Calculated properties

Au3ZnAl2 in P4/mmm, with the lattice vectors of Ni3ZnAl2 | DFT (LDA) | near-Fermi-level density of states (DOS, window half-width ≈ 0.2 eV) 0.181 states/eV per atom
MgPtNiAl in F-43m | DFT-PBEsol | near-Fermi-level density of states (DOS, window half-width ≈ 0.2 eV) 0.492 states/eV per atom | mean Fermi velocity ⟨v_F⟩ 6.576 10⁵ m/s | direction-averaged Drude plasma frequency 7.050 eV | ⟨ρλ⟩ (orientational average) 7.656 10⁻¹⁶ Ω m²
Na3ZnF6 in R3 | DFT-PBEsol (remark: doubtful: the average over energy may be far from the value at the Fermi level itself, and can even change the other way) | near-Fermi-level density of states (DOS, window half-width ≈ 0.2 eV) 1.020 states/eV per atom
Hf2MnRh in P4/mmm | DFT (r2SCAN) | near-Fermi-level density of states (DOS, window half-width ≈ 0.2 eV) 0.223 states/eV per atom | shear modulus (VRH average) 87.27 GPa | Hill-averaged Young's modulus 226.9 GPa | elastic modulus C11 342.4 GPa | elastic modulus C12 111.2 GPa | elastic modulus C13 110.9 GPa
FeSi in Pm-3m, +2% biaxial strain in the (111) plane | N12-SX | near-Fermi-level density of states (DOS, window half-width ≈ 0.2 eV) 0.034 states/eV per atom | strain-induced change in total energy 10.60 meV/atom | mean in-plane stress (negative in compression) 8.519 GPa
ZrTaV2Ge2 in P4mm | hybrid DFT (HSE06) | near-Fermi-level density of states (DOS, window half-width ≈ 0.2 eV) 0.290 states/eV per atom
In4LiI5 in R-3m, with the lattice vectors of Ag4LiI5 | DFT-PBEsol | near-Fermi-level density of states (DOS, window half-width ≈ 0.2 eV) 0.062 states/eV per atom
HfTiSe6 in Pm, with the lattice vectors of HfTiS6 | DFT (r2SCAN) | near-Fermi-level density of states (DOS, window half-width ≈ 0.2 eV) 0.163 states/eV per atom
VPd in Pmma, ε_[100] = +0.75%, uniaxial | HSE12 | near-Fermi-level density of states (DOS, window half-width ≈ 0.2 eV) 0.860 states/eV per atom | mean Fermi velocity ⟨v_F⟩ 4.126 10⁵ m/s | strain-induced change in total energy 0.476 meV/atom | applied uniaxial stress (σ > 0 for tension) 1.465 GPa
Ta4WNb in P4/mmm | WC | near-Fermi-level density of states (DOS, window half-width ≈ 0.2 eV) 1.151 states/eV per atom
Fe3Co4Ge in P4/mmm | rev-vdW-DF2 | near-Fermi-level density of states (DOS, window half-width ≈ 0.2 eV) 0.840 states/eV per atom | spin polarization near E_F -56.23 % | largest on-site spin moment 2.784 Bohr magnetons
Y2PtZn in Amm2 | r2SCAN+SOC | near-Fermi-level density of states (DOS, window half-width ≈ 0.2 eV) 0.753 states/eV per atom | mean Fermi velocity ⟨v_F⟩ 3.201 10⁵ m/s
CaLa2Ga3 in P4/mmm, +1.2% uniaxial strain along [001] | BEEF-vdW | near-Fermi-level density of states (DOS, window half-width ≈ 0.2 eV) 0.818 states/eV per atom | strain-induced change in total energy 0.554 meV/atom | applied uniaxial stress (σ > 0 for tension) 0.350 GPa
CV2 in P-3m1, +3.6% shear strain between [0001] and [1-100] | hybrid DFT (HSE06) | near-Fermi-level density of states (DOS, window half-width ≈ 0.2 eV) 0.290 states/eV per atom | mean Fermi velocity ⟨v_F⟩ 2.934 10⁵ m/s | strain-induced change in total energy 1.653 meV/atom | τ 1.556 GPa
Heusler FeCo2Ge in Fm-3m | WC | near-Fermi-level density of states (DOS, window half-width ≈ 0.2 eV) 1.166 states/eV per atom | mean Fermi velocity ⟨v_F⟩ 2.074 10⁵ m/s | spin polarization near E_F -66.99 % | largest on-site spin moment 2.805 Bohr magnetons
TaMoVCrC2 in P4mm, ε_[110] = -2%, uniaxial | hybrid DFT (HSE06) | near-Fermi-level density of states (DOS, window half-width ≈ 0.2 eV) 0.414 states/eV per atom | strain-induced change in total energy 9.040 meV/atom | applied uniaxial stress (σ > 0 for tension) -13.29 GPa
MnP-type nickel germanide, (010) in-plane biaxial strain of -0.8% | r2SCAN+SOC | near-Fermi-level density of states (DOS, window half-width ≈ 0.2 eV) 0.299 states/eV per atom | strain-induced change in total energy 0.707 meV/atom | mean in-plane stress (negative in compression) -1.326 GPa
TiOsP in P-62m | BLYP | near-Fermi-level density of states (DOS, window half-width ≈ 0.2 eV) 0.731 states/eV per atom
ScCdAg2 in P4mm | DFT-PBEsol | near-Fermi-level density of states (DOS, window half-width ≈ 0.2 eV) 0.660 states/eV per atom | mean Fermi velocity ⟨v_F⟩ 4.074 10⁵ m/s | shear modulus (VRH average) 27.84 GPa | Hill-averaged Young's modulus 75.86 GPa | elastic modulus C11 102.1 GPa | elastic modulus C12 92.37 GPa
V2WGe2Si4 in C222 | BEEF-vdW | near-Fermi-level density of states (DOS, window half-width ≈ 0.2 eV) 0.452 states/eV per atom
ZrInSn in Cmcm | vdW-DF-C09 | near-Fermi-level density of states (DOS, window half-width ≈ 0.2 eV) 0.515 states/eV per atom
HfPdAgIn in F-43m | r2SCAN+rVV10 | near-Fermi-level density of states (DOS, window half-width ≈ 0.2 eV) 0.354 states/eV per atom | mean Fermi velocity ⟨v_F⟩ 5.799 10⁵ m/s
RuSi in Pnma | OFR2 | near-Fermi-level density of states (DOS, window half-width ≈ 0.2 eV) 0.682 states/eV per atom
RhPd in I41/amd | DFT (r2SCAN) | near-Fermi-level density of states (DOS, window half-width ≈ 0.2 eV) 1.644 states/eV per atom | mean Fermi velocity ⟨v_F⟩ 3.122 10⁵ m/s
NiSn in P6/mmm | HSE03 | near-Fermi-level density of states (DOS, window half-width ≈ 0.2 eV) 0.510 states/eV per atom
yuanjiangite (AuSn) | DFT (LDA) | near-Fermi-level density of states (DOS, window half-width ≈ 0.2 eV) 0.330 states/eV per atom | mean Fermi velocity ⟨v_F⟩ 11.38 10⁵ m/s
NbS2 (niobium disulphide) in R-3m, (0001) in-plane biaxial strain of -1.5% | GFN1-xTB (tight binding) | near-Fermi-level density of states (DOS, window half-width ≈ 0.2 eV) 1.034 states/eV per atom | mean Fermi velocity ⟨v_F⟩ 2.144 10⁵ m/s | strain-induced change in total energy 1.881 meV/atom | mean in-plane stress (negative in compression) -1.573 GPa
TiPtAl2 in P4/mmm, with the lattice vectors of TiCuAl2 | rSCAN | near-Fermi-level density of states (DOS, window half-width ≈ 0.2 eV) 0.460 states/eV per atom | mean Fermi velocity ⟨v_F⟩ 5.150 10⁵ m/s
AgPd in I41/amd | hybrid DFT (HSE06) | near-Fermi-level density of states (DOS, window half-width ≈ 0.2 eV) 0.195 states/eV per atom
Zr2AlC in R-3m | DFT (LDA) | near-Fermi-level density of states (DOS, window half-width ≈ 0.2 eV) 0.370 states/eV per atom | mean Fermi velocity ⟨v_F⟩ 4.460 10⁵ m/s
Ti4N2PSe in P-6m2 | WC | near-Fermi-level density of states (DOS, window half-width ≈ 0.2 eV) 0.389 states/eV per atom
SrMn2As2 in P-3m1, with the lattice vectors of SrMn2P2 | DFT (LDA) | near-Fermi-level density of states (DOS, window half-width ≈ 0.2 eV) 0.700 states/eV per atom | spin polarization near E_F 22.79 % | largest on-site spin moment 1.596 Bohr magnetons [measured: unstrained SrMn2As2 (trigonal CaAl2Si2-type, P-3m1): ordered moment = 3.6 μB (for Mn, neutron diffraction)]